formula & symmetry & system & method & result & lab value \\
\hline
GeSc2Se2Te2 & Imm2 & at 1 GPa & PBE & unit-cell parameter a 5.617 Å; unit-cell parameter b 5.776 Å; c lattice constant 11.28 Å; ρ_calc 5.224 g/cc; nearest-neighbor distance averaged over all atoms 2.707 Å; shortest Ge–neighbor distance in the first coordination shell 2.623 Å & - \\
Ruddlesden-Popper TiSr2O4 & - & - & r2SCAN & unit-cell parameter a 3.889 Å; c lattice constant 12.59 Å; ρ_calc 5.011 g/cc; nearest-neighbor distance averaged over all atoms 2.109 Å; shortest Ti–neighbor distance in the first coordination shell 1.944 Å; d_max from Ti to its first coordination shell 1.987 Å & a = 3.884, c = 12.589 Å (295 K, powder XRD), density 4.7 g/cm³ \\